Calculated properties

orthorhombic Al1 Ga1 In1 P3 [Imm2, no. 44], (010) facet, film thickness 5.9 Å; PBE+D3(BJ); electron affinity: 4.92 eV
orthorhombic ruthenium [Cmcm, no. 63]; MACE-MPA-0 (machine-learned potential); volume: 13.9 Å³/atom; vs experiment: Ru (P63/mmc): volume = 13.55 Å³/atom (diffraction)
rhombohedral Pb1 S1 Se1 Sn1 [R3m, no. 160], (11-20) facet, film thickness 4.2 Å; GGA-PBEsol; ionization energy: 4.72 eV
rhombohedral Al3 Ga1 O6 [R-3, no. 148], (11-20) facet, film thickness 7.3 Å; PET-OMAD-S (machine-learned potential); surface energy: 1.67 J/m2
titanite (calcium titanium silicate) [C2/c, no. 15], neutral vacancy on the Ca sublattice (V$_{Ca}$), 32 atoms per supercell; GGA-PBE; net spin moment of the cell: 2 μB; largest spin moment on one atom: 0.423 μB
orthorhombic Bi1 Ni1 P1 [Pca2$_{1}$, no. 29], (100) facet, film thickness 12.0 Å; GGA-PBE (remark: doubtful: it includes the strain energy of another functional's geometry); surface energy: 0.35 J/m2
hexagonal Hf1 Mo1 N2 [P-6m2, no. 187], (11-20) facet, film thickness 3.6 Å; GGA-PBEsol; density of states within about 0.2 eV of the Fermi level: 0.661 states/eV per atom
TiNiSi2 [Pmmn], (100) surface, 5.8 Å film; GGA-PBEsol; surface energy: 1.50 J/m2
tetragonal C3 Ge1 Pb4 [P-4m2, no. 115], neutral C-on-Pb antisite defect (C$_{Pb}$) (next to 2 C), 32 atoms per supercell; r²SCAN; density of states within about 0.4 eV of the Fermi level: 0.191 states/eV per atom
orthorhombic C3 Hf2 N2 Nb1 Ti2 [Imm2, no. 44]; LDA (remark: doubtful: it includes the strain energy of another functional's geometry); formation energy: -1.48 eV/atom
monoclinic Al2 Cu1 Ni1 [Cm, no. 8]; BLYP (remark: doubtful: it includes the strain energy of another functional's geometry); formation energy: -0.36 eV/atom
rhombohedral C2 Hf1 Si1 [R3m, no. 160], (11-20) facet, film thickness 6.6 Å; LDA (remark: doubtful: it includes the strain energy of another functional's geometry); surface energy: 1.86 J/m2
Hf1 S1 Se3 Zr1, nanosheet; GGA-PBEsol; ionization energy: 5.62 eV
rhombohedral Al1 In1 O4 Zn1 [R3m, no. 160], (11-20) facet, film thickness 8.2 Å; GGA-PBE; theoretical band gap: 1.65 eV
antifluorite potassium hexachloroplatinate, (111) facet, film thickness 11.5 Å; HSE06@PBE; theoretical smallest direct gap: 3.354 eV
rhombohedral Mn2 Se1 Te1 [R3m, no. 160], (11-20) facet, film thickness 4.2 Å; GGA-PBEsol (remark: not the ground state); ionization energy: 4.35 eV
monoclinic Al2 Ga4 N4 P1 Sb1 [Cm, no. 8]; r²SCAN (remark: doubtful: it includes the strain energy of another functional's geometry); energy of mixing from Ga2AlN2P and Ga2AlN2Sb in the Cm structure: 34.30 meV/atom
rock-salt thorium mononitride [Fm-3m, no. 225], (001) facet, film thickness 10.2 Å; GGA-PBEsol; surface energy: 1.34 J/m2
Ti2Pt2AlAs [Pmn21], (100) surface, 3.9 Å film; GGA-PBEsol; mean distance to the nearest neighbour: 2.516 Å; distance between the film's outermost nuclei: 2.957 Å; shortest distance between two atoms: 2.421 Å
tetragonal S1 Se3 Te4 Zn8 [I-4m2, no. 119]; GGA-PBEsol; mean electron effective mass: 0.10 m_e
ilmenite lithium niobate, (0001) facet, film thickness 4.7 Å; GGA-PBEsol; electron affinity: 2.56 eV; vs experiment: LiNbO3 (R3c): electron affinity = 1.5 eV
zinc-blende GaN [F-43m], (110) surface, 6.4 Å film; BLYP; electron affinity: 4.10 eV; vs experiment: GaN (P63mc): electron affinity = 4.1 eV
rhombohedral Al1 In1 O3 [R32, no. 155], neutral O interstitial (O$_{i}$), 40-atom supercell, referenced to the pure elements; GGA-PBE; formation energy: 1.90 eV
F1 H3 Tl4, nanosheet; HSE03; theoretical band gap: 1.52 eV
Cs2SnBr5Cl [I4mm]; GGA-PBEsol; volume: 34.5 Å³/atom
InGaO3 [Cm], neutral Cu interstitial, 30-atom cell; GGA-PBEsol; largest shift of a host atom: 1.736 Å
trigonal Ga1 In2 P3 [P3m1, no. 156], substitutional Ge impurity at the In site (Ge$_{In}$) (site 2 of 2), 1/8 substitution; LDA; theoretical widest gap near the Fermi level: 0.399 eV; theoretical gap between filled and empty levels: 0.000 eV
NbTi3O8 [Pmm2], neutral O vacancy (site 5 of 6), 24-atom cell, from the pure elements; r²SCAN; formation energy: 5.70 eV
tungsten disulfide, nanosheet; GGA-PBE; electron affinity: 3.73 eV
tetragonal La1 Nb1 O8 Si2 [I-4m2, no. 119], substitutional Ge impurity at the Si site (Ge$_{Si}$) (site 1 of 2), 1/8 substitution; GGA-PBE; theoretical widest gap near the Fermi level: 2.328 eV; theoretical gap between filled and empty levels: 2.328 eV
SnGe2 [P3m1]; PET-OMat-S (machine-learned potential); volume: 28.1 Å³/atom
HfTaNbC3 [Imm2], (010) surface, 6.7 Å film; GGA-PBEsol; surface energy: 1.77 J/m2